First-principles data

We ran rVV10 on CO<sub>2</sub> (space group P4<sub>2</sub>/mnm) (at 1 GPa) and found that its atomic volume is 13 Å3/atom. Experimentally, CO2 (Pa-3) at ambient pressure has a volume of 14.82 Å³/atom (150 K, diffraction).
We ran RPA@PBEsol on VHfS4 (space group I-4) (spins ferromagnetic) (remark: doubtful: it includes the strain energy of another functional's geometry) and found that its formation energy is -1.0 eV atom⁻¹.
When CoPd2 (space group Immm) is calculated with DFT-PBEsol, the cell parameter a is 2.679 Å, the cell length b is 3.702 Å, the c is 8.083 Å, the theoretical density is 11.26 g/cm3, the average nearest-neighbor distance is 2.621 Å and the min. Co–1NN distance is 2.632 Å.
When Br2 Cl2 H2 Li1 Rb1 (space group C2) is calculated with hybrid DFT (HSE06), the calculated E<sub>g</sub>^dir is 5.652 eV and the direction-averaged hole mass m<sub>h</sub> (harmonic mean) is 1.727 m_0.
When C<sub>14</sub>H<sub>8</sub>Se<sub>2</sub> (space group P2<sub>1</sub>/c) ((100)-plane biaxial strain: +1%) is calculated with rVV10, the atomic volume is 12 Å3/atom. In the lab, unstrained C14H8Se2 (P21/c) shows a volume of 12.07 Å³/atom (298 K, diffraction).
When Fe<sub>2</sub>GaTi (space group Fm-3m) ((001)-plane biaxial strain: -1.5%) is calculated with MACE-MPA-0 (machine-learned potential), the atomic volume is 12 Å3/atom. When unstrained Fe2GaTi (Fm-3m) is measured, the volume is 12.54 Å³/atom (diffraction).
We ran MS1 on Ag<sub>2</sub>BaMnS<sub>4</sub> (space group I222) and found that its density of electronic states g(E) within roughly 0.2 eV on either side of the Fermi level is 0.333 states/eV per atom, its spin polarization near the Fermi level is 75.75 % and its maximum local spin moment is 3.220 Bohr magnetons.
We ran hybrid DFT (HSE06) on CaSe<sub>3</sub>Sr<sub>2</sub> (space group Cmcm) ([001]–[010] shear strain: +2.25%) (remark: doubtful) and found that its electron effective mass is 0.53 m_0.